DFT results

Pt2GeSi in P4mm | GGA-PBEsol | electronic DOS in a window of about ±0.2 eV centered on the Fermi energy: 0.156 states/eV per atom | average band velocity magnitude at E<sub>F</sub>: 8.011 10⁵ m/s | Hill shear modulus: 69.40 GPa | aggregate Young's modulus Y (VRH): 184.9 GPa | orientationally averaged unscreened plasma frequency: 4.570 eV | basal-plane Drude plasma energy ħω_p: 4.640 eV
B2 RuTi, under 1.5 GPa pressure | GGA-PBEsol | electronic DOS in a window of about ±0.2 eV centered on the Fermi energy: 0.253 states/eV per atom | average band velocity magnitude at E<sub>F</sub>: 7.406 10⁵ m/s | orientationally averaged unscreened plasma frequency: 5.019 eV | direction-averaged ρλ: 14.33 10⁻¹⁶ Ω m²
body-centered cubic V, uniaxial ε_[001] = +1.5%, ε<sub>⊥</sub> = 0 | r²SCAN | electronic DOS in a window of about ±0.2 eV centered on the Fermi energy: 1.689 states/eV per atom | average band velocity magnitude at E<sub>F</sub>: 4.061 10⁵ m/s | orientationally averaged unscreened plasma frequency: 8.079 eV | basal-plane Drude plasma energy ħω_p: 8.109 eV | Drude plasma energy ħω_p along the c axis: 8.018 eV | direction-averaged ρλ: 3.562 10⁻¹⁶ Ω m²; vs measured: unstrained V (Im-3m): plasma energy 5.16 eV (Drude fit by eye to infrared optical constants), plasma energy 5.29 eV (from infrared Drude fit, optical), plasma energy 4.92 eV (from infrared Drude fit, optical)
alpha-Ta<sub>2</sub>C in P-3m1, biaxially strained by -3.6% in the (0001) plane, cell otherwise fixed | GGA-PBEsol | electronic DOS in a window of about ±0.2 eV centered on the Fermi energy: 0.226 states/eV per atom | orientationally averaged unscreened plasma frequency: 3.771 eV | basal-plane Drude plasma energy ħω_p: 3.749 eV | Drude plasma energy ħω_p along the c axis: 3.814 eV | direction-averaged ρλ: 21.91 10⁻¹⁶ Ω m² | product of resistivity and electron mean free path in the ab plane: 21.97 10⁻¹⁶ Ω m²
TiRhNiAl in P4mm | GGA-PBE | electronic DOS in a window of about ±0.2 eV centered on the Fermi energy: 0.877 states/eV per atom | average band velocity magnitude at E<sub>F</sub>: 2.916 10⁵ m/s
In<sub>2</sub>Au in Fm-3m, under 4 GPa pressure | LAK | electronic DOS in a window of about ±0.2 eV centered on the Fermi energy: 0.269 states/eV per atom | average band velocity magnitude at E<sub>F</sub>: 13.54 10⁵ m/s
LaB<sub>6</sub> in Pm-3m, +2% [001] uniaxial strain | GGA-PBEsol | electronic DOS in a window of about ±0.2 eV centered on the Fermi energy: 0.134 states/eV per atom | strain energy per atom: 5.820 meV per atom | σ<sub>uniaxial</sub> (tensile > 0): 9.177 GPa
YAg2B2C in I4/mmm | GGA-PBEsol | electronic DOS in a window of about ±0.2 eV centered on the Fermi energy: 0.250 states/eV per atom | Hill shear modulus: 53.70 GPa | aggregate Young's modulus Y (VRH): 143.9 GPa | single-crystal elastic constant C11: 210.1 GPa | single-crystal elastic constant C12: 141.3 GPa | single-crystal elastic constant C13: 93.41 GPa